Q: What does r2SCAN give for the (111) surface of L12 ScIn3 (space group Pm-3m) (5.1 Å film)?
A: The work function Φ is 3.8 eV.

Q: What does PBE give for the v(N)[0] defect (site 5 of 6) in trigonal Ga5InN6 (space group P3m1) (36-atom supercell, referenced to the pure elements)?
A: The E_f is 2.9 eV.

Q: What does PBEsol give for tetragonal AlRe2 (space group I4/mmm)?
A: The a is 2.966 angstrom and the unit-cell edge length c is 9.616 angstrom.
Measurements on AlRe2 (I4/mmm) find a = 2.98, c = 9.58 Å (powder).

Q: What does revPBE+D3(BJ) give for the (110) facet of monoclinic Sb2AsS2 (space group C2/m) (14.7 Å slab) (remark: doubtful: it includes the strain energy of another functional's geometry)?
A: The γ_surf is 1.0 J/m2.

Task: estimate the LDA result for the (100) facet of orthorhombic Pb2SSe (space group Pmn2_1) (8.6 Å slab).
Answer: VBM depth below vacuum 4.8 eV

Task: estimate the PBE result for the (100) facet of tetragonal HgTeWO6 (space group P-42_1m) (8.0 Å slab).
Answer: γ_surf 0.4 J/m2

Task: estimate the HSEsol result for the v(W)[0] defect in trigonal WMoSSe3 (space group P3m1) (cell size N_atoms = 24).
Answer: largest local magnetic moment (spin contribution) 0.006 Bohr magnetons

Task: estimate the PBE0@PBE result for orthorhombic SnHf2GeO8 (space group Immm).
Answer: calculated E_gap 4.3 eV

Task: estimate the PBEsol result for the v(As)[0] defect (site 5 of 5) in monoclinic AlGa5PAs5 (space group Pm) (24-atom supercell, referenced to the pure elements) (remark: doubtful: it includes the strain energy of another functional's geometry).
Answer: E_f 3.3 eV

Q: What does PBE+rVV10L give for the (010) facet of orthorhombic MoTi3CN (space group Imm2) (4.2 Å slab) (remark: doubtful: it includes the strain energy of another functional's geometry)?
A: The γ_surf is 2.1 J/m2.

Task: estimate the LDA result for the v(Cr)[0] defect (site 3 of 3) in rhombohedral Cr2S3 (space group R-3) (cell size N_atoms = 30) (remark: doubtful: the moment doesn't fit the electron count, so bands are partly filled on this k-mesh).
Answer: total magnetic moment per cell 1.52 Bohr magnetons and largest local magnetic moment (spin contribution) 2.016 Bohr magnetons

Q: What does LAK give for the (001) facet of Si-III (13.3 Å thick hydrogen-passivated film)?
A: The VBM depth below vacuum is 4.5 eV.

Q: What does r2SCAN give for a (110) surface slab of WO2 (film thickness ~10 Å)?
A: The work function Φ is 4.9 eV.

Q: What does GFN1-xTB (tight binding) give for cubic SnSi7C8 (space group F-43m)?
A: The CBM effective mass is 0.45 m_e.

Q: What does PBE give for the Zr(Hf) defect (next to 6 N) in rhombohedral HfTiCN (space group R3m) (12.5% Zr doping)?
A: The density of states within about 0.4 eV of the Fermi energy is 0.276 states/eV per atom.

Task: estimate the PBE result for rhombohedral Al3ScO6 (space group R3).
Answer: a 4.959 angstrom and unit-cell edge length c 13.36 angstrom